[DFT-r2SCAN] Ruddlesden-Popper ZrBa2O4 in I4/mmm, +2.25% shear strain between [110] and [001]: theoretical smallest direct gap = 3.742 eV
[DFT-HSE06] tritin tetroxide in P21/c, +2% uniaxial strain along [001]: theoretical smallest direct gap = 2.784 eV
[AM05] B5N2P2As in I-4m2: theoretical smallest direct gap = 0.194 eV
[optB88-vdW] ordered IrBiTe0.25Se0.75 in R3: theoretical smallest direct gap = 0.874 eV
[DFT-HSE06] ordered BeMg0.5Hg0.5Se2 in I-4, on the lattice of Be2CdHgSe4: theoretical smallest direct gap = 2.528 eV
[r²SCAN+D3(BJ)-ATM] BiYO4 in I41/amd: theoretical smallest direct gap = 1.478 eV
[HISS] ScAsS2 in P1: theoretical smallest direct gap = 2.369 eV
[DD-RSH-CAM] Sr2TeBr2 in R-3m, +1.5% uniaxial strain along [0001]: theoretical smallest direct gap = 5.113 eV
[DFT-HSE06] CaIrO3-type magnesium metasilicate, -2% uniaxial strain along [010]: theoretical smallest direct gap = 7.187 eV [measured: unstrained MgSiO3 (enstatite, Pbca): band gap 8.8 eV (300 K, normal-incidence specular reflectance)]
[DFT-HSE06] CsMg4PAs2 in P4/mmm, -1% biaxial strain in the (100) plane: theoretical smallest direct gap = 1.933 eV, energy relative to the unstrained cell = 1.179 meV/atom, mean in-plane stress, positive in tension = -0.729 GPa
[DFT-HSE06] TiSi3C4 in P3m1, +1.6% uniaxial strain along [1-100]: theoretical smallest direct gap = 2.230 eV
[DFT-HSE06] Zn2MgS3 in P-4m2: theoretical smallest direct gap = 3.618 eV
[DFT-HSE06] Cu2Ba2STeSe in Cm, +2% biaxial strain in the (001) plane, other dimensions held: theoretical smallest direct gap = 1.927 eV, energy relative to the unstrained cell = 6.389 meV/atom, mean in-plane stress, positive in tension = 1.848 GPa
[DFT-HSE06] TiAu2Se3 in Imm2: theoretical smallest direct gap = 1.167 eV
[LDA (VWN)] zinc silicon nitride in I-42d, at 10 GPa: theoretical smallest direct gap = 3.381 eV
[DFT-HSE06] Be2PN3 in Cmc21: theoretical smallest direct gap = 6.483 eV
[DFT-HSE06] KBiSSe in R3m: theoretical smallest direct gap = 2.306 eV
[DFT-PBEsol] ZnMg2N2 in I4/mmm, at 4 GPa: theoretical smallest direct gap = 0.368 eV
[DD-RSH-CAM] wurtzite zinc telluride, +4.5% uniaxial strain along [0001]: theoretical smallest direct gap = 2.094 eV [measured: ZnTe (P63mc): band gap 2.3 eV (nanostructure, micro-photoluminescence of single nanowires at room temperature)]
[DFT-HSE06] Rb2AgF5 in P4/mmm (remark: doubtful): theoretical smallest direct gap = 1.628 eV
[r²SCAN+D3(BJ)-ATM] ordered SrZr0.5Ti0.5O3 in C2/m, -1.6% biaxial strain in the (001) plane: theoretical smallest direct gap = 3.207 eV
[DFT-PBEsol] CdBeO2 in I-42d, +2% uniaxial strain along [100], other dimensions held: theoretical smallest direct gap = 1.415 eV
[SCAN] YMgNO in P4/mmm: theoretical smallest direct gap = 1.543 eV
[TASK] ordered In0.75Ga0.25N in I-42m, +3% biaxial strain in the (001) plane, other dimensions held: theoretical smallest direct gap = 0.492 eV
[DFT-HSE06] La2Ga2TeSe3 in Pm: theoretical smallest direct gap = 1.506 eV
[DFT-HSE06] Nb2Pb3O8 in R-3m, on the lattice of Ba3Nb2O8: theoretical smallest direct gap = 4.413 eV
[HISS] Bi3S3O2 in I4/mmm, +1.5% uniaxial strain along [100]: theoretical smallest direct gap = 0.977 eV
[HSEsol] YScV2O8 in I-4: theoretical smallest direct gap = 4.080 eV
[SCAN0] Bi4Te4I3Cl in Cm: theoretical smallest direct gap = 2.297 eV
[DFT-HSE06] HfIn2MgO6 in R3, -1.5% uniaxial strain along [11-20]: theoretical smallest direct gap = 4.268 eV, energy relative to the unstrained cell = 1.758 meV/atom, uniaxial stress, positive in tension = -3.075 GPa
[BEEF-vdW] ordered Sn0.25Ge0.75S2 in C2/m: theoretical smallest direct gap = 0.867 eV
[DFT-r2SCAN] ordered Ga0.5Al0.5As0.5Sb0.5 in Pmm2, -0.8% biaxial strain in the (001) plane: theoretical smallest direct gap = 0.677 eV